Crystal & Symmetry & Case & measured & Method & Atomic volume [Å³/atom] \\
\hline
Ta2S & P4/nmm & - & Ta2S (Pbcm): volume 17.35 Å³/atom (diffraction) & r2SCAN+rVV10 & 17 \\
lithium hexafluoroantimonate & R-3 & - & - & r2SCAN & 13 \\
Ti3Sn4Ge2F24 & P2_1/c & - & - & rev-vdW-DF2 & 15 \\
ScZrSi4 & Amm2 & - & - & r2SCAN & 17 \\
germanium dibromide & P-3m1 & - & GeBr2 (P21/c): volume 30.49 Å³/atom (diffraction) & r2SCAN+rVV10 & 29 \\
rubidium auride oxide & P6_3/mmc & - & Rb3AuO (Pm-3m): volume 33.29 Å³/atom (diffraction) & r2SCAN+rVV10 & 32 \\
Pd2Sn & Pnma & - & - & r2SCAN & 17 \\
LuGeF7 & P63/m & - & - & r2SCAN & 13 \\
Na2SnBi & P4/mmm & - & - & r2SCAN+rVV10 & 27 \\
ordered Hg0.25Zn0.75Se & P-43m & - & - & r2SCAN & 24 \\
LuY2C6 & I4/mmm & - & - & r2SCAN & 14 \\
CsHgAlTe3 & C2/m & - & - & r2SCAN+rVV10 & 38 \\
A15 Ti3Hg & Pm-3n & - & volume 17.44 Å³/atom (diffraction) & r2SCAN & 17 \\
ScHf2Ru3Si3 & Ima2 & spin-unpolarized & - & r2SCAN+rVV10 & 15 \\
InSiTe3 & C2/m & - & - & rev-vdW-DF2 & 32 \\
BaRh4Sn6 & P-6m2 & - & - & r2SCAN & 21 \\